We ran HSE06 on cubic perovskite SrMnO3 and found that its volume per atom is 10.8 Å^3/atom. As measured, SrMnO3 (P63/mmc) has a volume of 11.64 Å³/atom (diffraction).